First-principles data

NbPd2 in Immm, P = 2 GPa by r²SCAN (remark: without LO-TO splitting) => highest phonon wavenumber at q = 0 (without LO–TO splitting) 199 1/cm
ordered Sn0.875Ge0.125AsSe in P2, P = 3 GPa by PET-OMat-S+D3(BJ) (machine-learned potential) (remark: without LO-TO splitting) => highest phonon wavenumber at q = 0 (without LO–TO splitting) 283 1/cm
AgSi2P3 in Imm2 by PET-OMat-S+D3(BJ) (machine-learned potential) (remark: without LO-TO splitting) => highest phonon wavenumber at q = 0 (without LO–TO splitting) 526 1/cm
TiSi3C4 in P3m1 by GFN1-xTB (tight binding) (remark: without LO-TO splitting) => highest phonon wavenumber at q = 0 (without LO–TO splitting) 790 1/cm
AuAgIn4 in P4/mmm by GGA-PBEsol (remark: without LO-TO splitting) => highest phonon wavenumber at q = 0 (without LO–TO splitting) 151 1/cm
silicon monophosphide (SiP) in R3m, in the unit cell of GeP by r2SCAN+rVV10 (remark: without LO-TO splitting) => highest phonon wavenumber at q = 0 (without LO–TO splitting) 525 1/cm; vs expt.: unstrained SiP (Cmc21): highest zone-centre phonon = 554 cm⁻¹ (polarised Raman)
NbWAlCu in Pmm2 by PET-OMat-S (machine-learned potential) (remark: without LO-TO splitting) => highest phonon wavenumber at q = 0 (without LO–TO splitting) 346 1/cm
Mg3Zn3S2Te4 in P3m1, in the unit cell of Cd3Zn3S2Te4 by MACE-MPA-0 (machine-learned potential) (remark: without LO-TO splitting) => highest phonon wavenumber at q = 0 (without LO–TO splitting) 334 1/cm
molybdenum monocarbide (MoC) in Cmcm, P = 4 GPa by GGA-PBEsol (remark: without LO-TO splitting) => highest phonon wavenumber at q = 0 (without LO–TO splitting) 572 1/cm
SrScAg5 in I-4m2 by HSE (remark: without LO-TO splitting) => highest phonon wavenumber at q = 0 (without LO–TO splitting) 216 1/cm
Cs2CaCd2S4 in C2/m, ε_[100] = -1.2%, uniaxial by r²SCAN (remark: without LO-TO splitting) => highest phonon wavenumber at q = 0 (without LO–TO splitting) 298 1/cm
Y3NO3 in R-3m by GGA-PBEsol (remark: without LO-TO splitting) => highest phonon wavenumber at q = 0 (without LO–TO splitting) 646 1/cm